Li3AuS2 (P42/mcm) was studied in r2SCAN+rVV10, where its V/N equals 17.2 Å³/atom. Experiment gives Li3AuS2 (Ibam) a volume of 17.04 Å³/atom (153 K, diffraction). Within r2SCAN+rVV10, PdGeSe (P2_1/c) is found to have a V/N of 19.1 Å³/atom. Within r2SCAN meta-GGA, KSbBr2F4 (P42/m) is found to have a frequency of the highest optical mode at q = 0 neglecting LO–TO splitting of 615 cm^-1, a strongest IR peak wavenumber of 595 cm^-1, a ratio of strongest-line to total infrared intensity (I_max/I_tot) of 24 %, a maximum IR mode intensity of 283 km/mol per formula unit and a volume-normalised total infrared band strength of 5.69 km/mol per Å³. boron monosulfide (Pnnm) was studied in r2SCAN+rVV10, where its CBM effective mass equals 0.71 m₀. BaPb3S4 (R-3m) was studied in r2SCAN meta-GGA, where its V/N equals 28.2 Å³/atom. Within HSE06 hybrid DFT, ZnNbVO6 (Cm) is found to have a calculated smallest valence-to-conduction band separation at the same k-point of 3.86 eV. Within r2SCAN+rVV10, from the optical spectrum, Sr14C38P7 (P-3) (wavelength: 633, thickness: 10) is found to have a plasma frequency of the conduction electrons of 3.64 eV. Within HSE06 hybrid DFT, Rb2W4O13 (P2) is found to have a calculated band gap of 3.30 eV.